DFT results

| Compound | Symmetry | Method | V/N [A^3/atom] | observed |
|---|---|---|---|---|
| zinc-blende GaN | F-43m, cubic | LAK | 12 | GaN (P63mc): volume = 11.52 Å³/atom (diffraction) |